{"formula": "TaWS2Se2", "sg": "P-6m2", "case": "+1.6% uniaxial strain along [11-20], other dimensions held", "xc": "DFT (PBE)", "computed electronic band gap [eV]": 0.00}
{"formula": "gamma′-Fe3PdN", "xc": "BLYP", "volume per atom [A^3/atom]": 12.1}
{"formula": "α-BiB3O6", "sg": "C2", "case": "-0.8% uniaxial strain along [001]", "xc": "DFT (PBEsol)", "remark": "without LO-TO splitting", "highest Γ-point phonon frequency [cm-1]": 1458, "experiment": "unstrained BiB3O6 (C2): highest zone-centre phonon = 1484 cm⁻¹ (single crystal, 300 K, polarized infrared reflectivity)"}
{"formula": "BiAs3Se2Te4", "sg": "Imm2", "xc": "SCAN", "D(E) averaged from about 0.2 eV below to about 0.2 eV above E_F [states/eV per atom]": 0.495}
{"formula": "NiVOF5", "sg": "P32", "xc": "PBE+U", "cell length a [Å]": 5.215, "c [Å]": 13.39}
{"formula": "B1 NaH", "xc": "DFT (r2SCAN)", "average electron effective mass [m_0]": 0.48}
{"formula": "WSeS", "case": "freestanding sheet", "xc": "DFT (PBE)", "remark": "doubtful", "ionization potential (IP) [eV]": 5.22}
{"formula": "SnWO5", "sg": "I4mm", "xc": "MACE-MPA-0 (machine-learned potential)", "remark": "without LO-TO splitting", "highest Γ-point phonon frequency [cm-1]": 929}
{"formula": "BiSb5Se3Te6", "case": "freestanding sheet, +1.5% uniaxial strain along a shortest lattice vector", "xc": "PBE0@PBE", "E_vac − E_CBM [eV]": 4.03}
{"formula": "Y2InAlN4", "sg": "P2/m", "xc": "DFT (LDA)", "volume per atom [A^3/atom]": 12.1}
{"formula": "TiNbAlC", "sg": "P-3m1", "case": "-3% uniaxial strain along [0001]", "xc": "DFT (PBEsol)", "D(E) averaged from about 0.4 eV below to about 0.4 eV above E_F [states/eV per atom]": 0.363, "ΔE vs. the undeformed cell [meV atom⁻¹]": 10.01, "stress along the uniaxial loading direction (positive for tension) [GPa]": -7.553}
{"formula": "FeCo", "sg": "Pm-3m", "case": "on the lattice of FePd", "xc": "DFT (PBE)", "nearest-neighbor distance averaged over all atoms [Å]": 2.640, "average distance from the Co site to its 8 nearest neighbors [Å]": 2.640}
{"formula": "AlBN2", "sg": "P-4m2", "case": "-3.6% biaxial strain in the (001) plane", "xc": "DFT (LDA)", "ε_⊥ (normal to the (001) plane) [%]": 2.283}
{"formula": "Ni", "sg": "Fm-3m", "xc": "DFT (LDA)", "volume per atom [A^3/atom]": 10.1, "experiment": "volume = 10.94 Å³/atom (diffraction)"}
{"formula": "Al4As3Sb", "sg": "Amm2", "xc": "mBJ", "computed electronic band gap [eV]": 1.44}
{"formula": "WMoS2Se2", "sg": "P3m1", "case": "+2% uniaxial strain along [11-20], other dimensions held", "xc": "PET-OMat-S+D3(BJ) (machine-learned potential)", "ΔE vs. the undeformed cell [meV atom⁻¹]": 4.497, "stress along the uniaxial loading direction (positive for tension) [GPa]": 3.781}